Formula	Space group	System	Functional	Remark	Result	measured
hexagonal dimanganese phosphide	P6₃/mmc	-	PET-OMat-S (machine-learned potential)	-	cell volume per atom 12 Å³ per atom	Mn2P (P-62m): volume 12.26 Å³/atom (diffraction)
cubic perovskite cesium lead tribromide	-	-	PBEsol+D3(BJ)	-	computed energy gap 1.4 eV	-
Cu2MoSe4	I-42m	+2.4% shear strain between [100] and [001]	HSE	-	lowest photon energy hν with α ≥ 10 μm⁻¹ 2.137 eV; power reflection coefficient at 589 nm 36.93 %; refractive index at a wavelength of 589 nm 4.062; k (589 nm) 0.369; refractive index at a wavelength of 193 nm 1.648; k (193 nm) 1.545	-
triclinic C₅H₄N₂O₃S₂	P1̄	at a pressure of 1.5 GPa	HSE06+D3(BJ)	-	computed E_g (direct) 3.188 eV	-
rock-salt cerium mononitride	-	-	r²SCAN	-	average v_F 2.323 10⁵ m/s	-
orthorhombic Nb₆TaZr	Amm2	-	HSE	-	cell volume per atom 18 Å³ per atom	-
orthorhombic Fe₃Mn	Pmma	-	r²SCAN	-	net magnetic moment μ 2.0 μ_B/atom	-
tetragonal RuLaC₂	P4₁	-	MS1	doubtful: it includes the strain energy of another functional's geometry	ΔH_f -0.1 eV atom⁻¹	-